DFT results

1. HfPt<sub>4</sub>S<sub>4</sub>Se<sub>6</sub> (Cm), two-dimensional (2D) nanosheet, 1 layer: optB88-vdW theoretical VBM–CBM gap 0.65 eV
2. YB<sub>2</sub>C (Pbam), (010) surface plane, 13.6 Å film: r²SCAN near-Fermi-level density of states (DOS, window half-width ≈ 0.2 eV) 0.226 states/eV per atom
3. HfTe (P4/nmm), Bi substituting for Hf, 1 in 16: PET-OMat-S (machine-learned potential) (remark: doubtful: it includes the strain energy of another functional's geometry) ΔE<sub>sub</sub> 2.09 eV
4. La<sub>3</sub>NbO<sub>7</sub> (C222<sub>1</sub>), Sr on the La site (6-fold site), 16.7% Sr: PBEsol net μ<sub>spin</sub> per cell 1 μ_B, maximum local spin moment 0.174 μ_B
5. Ca<sub>5</sub>Zn<sub>4</sub>Ga (P4/mmm), (101) surface plane, 3.5 Å film: vdW-DF (remark: doubtful: it includes the strain energy of another functional's geometry) surface formation energy 1.04 J/m²
6. Ti<sub>4</sub>PtZn, (101)-oriented slab, about 9 Å thick, with Mn for the outermost Ti: PBEsol near-Fermi-level density of states (DOS, window half-width ≈ 0.2 eV) 0.872 states/eV per atom, spin polarization P close to the Fermi level -25.10 %, maximum local spin moment 3.643 μ_B
7. IrPt7Ni2 (Cm): r²SCAN near-Fermi-level density of states (DOS, window half-width ≈ 0.4 eV) 1.030 states/eV per atom, spin polarization P close to the Fermi level -5.55 %, maximum local spin moment 1.072 μ_B
8. BC8 Si: PET-OMat-S (machine-learned potential) mean atomic volume 18.4 Å3/atom [expt.: volume = 18.26 Å³/atom (diffraction)]
9. Ta<sub>2</sub>Nb<sub>2</sub>CrN<sub>5</sub> (I4mm), (110) surface plane, 6.5 Å film: HSE06 (remark: not the ground state) total magnetic moment per atom 0.30 Bohr magnetons per atom
10. Ag10Zn2AsP (I4/mmm): PET-OMat-S (machine-learned potential) mean atomic volume 18.4 Å3/atom
11. Pt<sub>8</sub>Sb (I4/mmm), (110) surface plane, 11.9 Å film: SCAN+rVV10 (remark: doubtful: it includes the strain energy of another functional's geometry) surface formation energy 2.33 J/m²
12. GaAl<sub>2</sub>PSb<sub>2</sub> (Cm), (010) surface plane, 6.3 Å film: PBEsol surface formation energy 0.70 J/m²